* ordered Hf₀.₂₅Zr₀.₅Ti₀.₂₅Si (Pm, monoclinic), [001] axis strained uniaxially by +1%: PET-OMat-S (machine-learned potential) energy relative to the unstrained cell 1.369 meV/atom, uniaxial stress, positive in tension 2.553 GPa
* FeAgO₂ (Cmcm, orthorhombic), +3% axial strain along [100] at fixed cross-section: r²SCAN+rVV10 net magnetic moment 0.00 μB/atom
* Bi₆YNa (P4/mmm, tetragonal): PET-OMAD-S (machine-learned potential) elastic constant C44 21.05 GPa
* low cristobalite (SiO₂): non-SCC DFTB (tight binding) energy relative to the P6422 structure -1.74 meV/atom
* zinc-blende ZnS (F-43m), +2.4% biaxial strain in the (001) plane, other dimensions held: GGA-PBE (remark: without LO-TO splitting) highest zone-center phonon frequency 237 cm-1; vs experimental value: unstrained ZnS (F-43m): highest zone-centre phonon = 278 cm⁻¹ (at 16 K, by Raman scattering)
* PdTe₂, isolated sheet, in-plane strain: +2%, biaxial: WC hole mass (harmonic mean over directions) 0.940 m_e
* ordered Cd₀.₅Zn₀.₅S₀.₅Se₀.₅ (P3m1, trigonal), +3% biaxial strain in (112̄0), no Poisson relaxation: r²SCAN (remark: doubtful) energy relative to the unstrained cell 17.60 meV/atom
* Zn2SSe (P63mc), +3% biaxial strain in the (0001) plane: PET-OMat-S (machine-learned potential) lowest optical phonon at the zone centre (negative if imaginary) 46.06 cm⁻¹
* magnetite (Fe₃O₄) (Fd3̄m, cubic), lattice fixed to that of Ga₃O₄: GGA-PBE density of states within about 0.4 eV of the Fermi level 0.839 states/eV per atom, spin polarisation near the Fermi level -43.21 %, largest spin moment on one atom 3.757 μB; vs experimental value: unstrained Fe3O4 (Fd-3m): ordered moment = 3.82 μB (for Fe, A site, polarized neutron diffraction)
* Al5Ga3Te4Se4, sheet, +1.6% biaxial strain in its plane: PBE+D3 computed band gap 1.40 eV
* ordered Ge₀.₅Sn₀.₅O (P4mm, tetragonal): r²SCAN computed smallest direct gap 2.226 eV
* CaLi₂Si₂O₆ (R3̄, rhombohedral): MACE-MPA-0 (machine-learned potential) volume 13.8 Å³/atom